{"compound": "hcp Co", "space_group": "P63/mmc", "expt.": "ordered moment = 1.71 μB (powder, for Co)", "method": "DFT-PBE", "mean density of states in a window of roughly ±0.4 eV centred on EF [states/eV per atom]": 0.893, "spin polarisation near the Fermi level [%]": -59.23, "largest single-site spin moment (m_max) [Bohr magnetons]": 1.592}